DFT results

With PBEsol+DMFT, we obtain for ZnCoCr3AlSe8 [R3m] (remark: not the ground state) a largest screened d-shell local moment in the paramagnetic phase of 3.254 μB and a largest instantaneous d-shell moment m_inst of 3.451 μB. Calculations on ordered YP0.25As0.25Sb0.5 [P2/m] with r2SCAN-L yield a density of electronic states g(E) within roughly 0.2 eV on either side of the Fermi level of 0.119 states/eV per atom. Calculations on Na2CdSnSSe3 [Cm] with SCAN0 yield a volume per atom of 29 A^3/atom. Calculations on InSb2Se4 [C2/m] (ordering with C2/m symmetry, 47% of pairs unlike) with OFR2 (remark: doubtful: it includes the strain energy of another functional's geometry) yield a ΔE_f of -0.3 eV atom⁻¹. Calculations on Mg2ZnS2Se [I4mm] with DFT-PBEsol yield a theoretical band gap E_g of 1.1 eV. With SCAN, we obtain for ordered In0.5Al0.5P0.5Sb0.5 [P3m1] (at the lattice parameters of InGaPSb) a theoretical E_g (direct) of 0.443 eV. Calculations on HfNb2NiSi4 [Pm] with MACE-MPA-0 (machine-learned potential) yield a modulus of rigidity (Hill average) of 72.53 GPa, an E_VRH of 192.3 GPa, a Poisson's ratio ν_H in the Hill approximation of 0.326, a polycrystalline P-wave velocity of 6.148 km/s, a speed of sound (shear waves, polycrystal) of 3.127 km/s and a Θ_D (elastic) of 423.2 K. Calculations on Tb2O2S [I4/mmm] with DFT (LDA) yield a largest atomic spin magnetic moment of 5.870 μB. In the lab, Tb2O2S (P-3m1) shows an ordered moment of 7.2 μB (single crystal, for Tb, 4.2 K, single-crystal neutron diffraction). With OFR2, we obtain for ordered Cd0.5Zn0.5S [Amm2] an absorption edge at α = 10 μm⁻¹ of 2.575 eV, a spectral reflectance at 589 nm of 28.02 %, a refractive index at 589 nm of 3.241, an imaginary refractive index (589 nm) of 0.156, a refractive index at 193 nm of 2.195 and an imaginary refractive index (193 nm) of 1.709. Calculations on MnSnNi6 [P4/mmm] with AM05 yield a net magnetization of 0.6 μB per atom. With DFT (r2SCAN), we obtain for WPd3Cu2 [P4/mmm] (+2% (001) biaxial strain) a density of electronic states g(E) within roughly 0.2 eV on either side of the Fermi level of 0.512 states/eV per atom, a strain energy of 4.568 meV/atom and an average in-plane stress (tensile positive) of 2.713 GPa. With DFT (r2SCAN), we obtain for Sc4AgZn2In [R-3m] a density of electronic states g(E) within roughly 0.2 eV on either side of the Fermi level of 0.706 states/eV per atom. With DFT (LDA), we obtain for Y4P3Bi [Pm-3m] a polycrystalline P-wave velocity of 5.256 km/s, a speed of sound (shear waves, polycrystal) of 3.090 km/s and a Θ_D (elastic) of 356.1 K. With SevenNet-0 (machine-learned potential), we obtain for CrV2WN4 [P3m1] (ordering with P3m1 symmetry, 14% of pairs unlike) a volume per atom of 9 A^3/atom. Calculations on Sc2MnIr2NiAl2 [P-4m2] with PBEsol+SOC yield a theoretical band gap E_g of 0.0 eV. With MS1, we obtain for Au2Pb5 [R-3m] a volume per atom of 28 A^3/atom. With DFT (r2SCAN), we obtain for Cu2CdGeSe2Te2 [Fmm2] (-2.4% [100] uniaxial strain) a lattice constant a of 8.246 Å, a length of lattice vector b of 8.492 Å, a unit-cell edge length c of 11.70 Å, a mass density of 5.879 g/cm3, an average nearest-neighbor distance of 2.492 Å and a shortest center-to-vertex distance in the Te coordination polyhedron of 2.549 Å. Calculations on SnGe3Se2Te2 [R3m] with N12 yield an average electron effective mass of 0.36 m₀. With MACE-MPA-0 (machine-learned potential), we obtain for Cr4Al3 [I4/mmm] (-1.6% (001) biaxial strain) a volume per atom of 13 A^3/atom. Calculations on ScCuNiGe2 [I-4m2] with PBEsol+SOC yield a density of electronic states g(E) within roughly 0.2 eV on either side of the Fermi level of 0.418 states/eV per atom. With r2SCAN+D3(BJ), we obtain for Ca2Al2Se3Te2 [P-3m1] a directionally averaged hole effective mass (harmonic mean) of 0.639 m₀. With r2SCAN+SOC, we obtain for L12 MnPt3 [Pm-3m] (spins parallel) a largest atomic spin magnetic moment of 3.979 μB and a maximum on-site orbital magnetic moment (absolute value) of 0.019 μB. Measurements on MnPt3 (Pm-3m) find an ordered moment of 3.6 μB (for Mn, 77 K, neutron diffraction with magnetization). Calculations on PbTeWO6 [P3] with DD-r2SCANH yield a theoretical band gap E_g of 4.6 eV. Calculations on IrSe2 [R-3m] with HSE06+D3(BJ) yield a theoretical band gap E_g of 0.0 eV. In the lab, IrSe2 (orthorhombic, Pnma) shows an optical gap of 1.0 eV (polycrystal, p-type, approximate value).